Calculated properties

Formula & Symmetry & System & lab value & Functional & Remark & Result \\
\hline
zinc chloride & - & isolated sheet & - & DFT-LDA & - & calculated band-gap energy 4.5 eV \\
GaCuZn2Se4 & Amm2, #38 & - & - & r2SCAN meta-GGA & - & unit cell dimension a 3.989 Å; unit-cell parameter b 7.980 Å; c-axis lattice parameter 11.29 Å; density 5.360 g/cm^3; mean nearest-neighbor separation 2.398 Å \\
Mo2NiCo & P4/mmm & on the lattice of Mo2RhCo & - & r²SCAN+SOC & - & calculated band-gap energy 0.0 eV \\
MnCuO2 & P-1, #2 & -2% uniaxial deformation along [100] & - & HSE06 hybrid DFT & - & magnetic moment 0.0 μ_B/atom \\
GeHBr3 & P63 & - & - & HSE06+BSE & - & E_b^exc of the direct-exciton ground state 1.730 eV; E_opt (first bright exciton) 3.256 eV; n(589 nm) with excitonic effects 1.940 \\
Zn3Se2Te & P31m, #157 & - & - & PET-OMAD-S (machine-learned potential) & - & lowest Γ-point phonon frequency excluding acoustic modes (imaginary reported as negative) 45.53 cm-1 \\
HgPbSe2 & P4/mmm, #123 & - & - & DFT (PBEsol) & - & density of electronic states g(E) within roughly 0.2 eV on either side of the Fermi level 0.300 states/eV per atom; mean Fermi velocity ⟨v_F⟩ 6.186 10⁵ m/s \\
ordered HfVSi0.5Ge0.5 & Cmmm, #65 & - & - & MACE-MPA-0 (machine-learned potential) & - & highest Γ-point phonon frequency of the simulation cell 348.2 cm-1; total energy with respect to the Cmcm-ordered phase -2.286 meV atom⁻¹ \\
WSSe & Pm, #6 & +1.5% uniaxial deformation along [001] & - & GFN1-xTB (tight binding) & doubtful: it relaxed to a cell whose proportions differ from the given one's by over 8% & cell volume per atom 18 Å³ per atom \\
corundum-type vanadium(III) oxide & - & - & volume 9.88 Å³/atom (diffraction) & DFT (PBEsol) & doubtful & cell volume per atom 9 Å³ per atom \\
GeSi5 & P-3m1, #164 & +2% uniaxial deformation along [0001] & - & Tersoff (force field) & - & cell volume per atom 21 Å³ per atom \\
C8H18N2O4 & C2/m, #12 & at 1.5 gigapascals & - & HSE06+D3(BJ) & without LO-TO splitting & highest-frequency Γ mode without LO–TO splitting 3184 cm-1 \\
SnSiC3 & R3m & - & - & r²SCAN+rVV10 & - & density of electronic states g(E) within roughly 0.2 eV on either side of the Fermi level 0.125 states/eV per atom \\
Cr2V3 & R-3m, #166 & - & - & r2SCAN meta-GGA & - & density of electronic states g(E) within roughly 0.2 eV on either side of the Fermi level 0.858 states/eV per atom \\
FrAgSnCl2F4 & C2 & - & - & HSE06+BSE & - & E_b^exc of the direct-exciton ground state 2.036 eV \\
brookite TiO2 & Pbca & - & volume 10.72 Å³/atom (diffraction) & r2SCAN meta-GGA & - & cell volume per atom 11 Å³ per atom \\
WV4 & R-3m, #166 & at 3 gigapascals & - & DFT (PBEsol) & - & density of electronic states g(E) within roughly 0.2 eV on either side of the Fermi level 1.369 states/eV per atom \\
Ag2SrGeS2Se2 & P1, #1 & P1 ordering, 50% unlike pairs & - & HSE06 hybrid DFT & - & density 5.081 g/cm^3; mean nearest-neighbor separation 2.442 Å; unit cell dimension a 6.939 Å; unit-cell parameter b 7.164 Å; c-axis lattice parameter 7.863 Å \\
NiCuAl4Ru6 & P3m1, #156 & - & - & r²SCAN+rVV10 & - & density of electronic states g(E) within roughly 0.4 eV on either side of the Fermi level 0.687 states/eV per atom \\
Mn14RuCo & P4/mmm & - & - & vdW-DF2 & - & density of electronic states g(E) within roughly 0.4 eV on either side of the Fermi level 1.471 states/eV per atom \\
NaInAs & C2/m & +1% biaxial strain in the (001) plane & - & DFT-LDA & - & density of electronic states g(E) within roughly 0.2 eV on either side of the Fermi level 0.120 states/eV per atom \\
WYP3 & Cmcm, #63 & - & - & r2SCAN meta-GGA & - & calculated band-gap energy 0.0 eV \\
In5H9 & I4mm, #107 & - & - & DFT-LDA & - & density of electronic states g(E) within roughly 0.4 eV on either side of the Fermi level 0.211 states/eV per atom \\
PdCaO3 & P63mc, #186 & - & - & TASK & - & m_h* (harmonic average over directions) 2.074 mₑ \\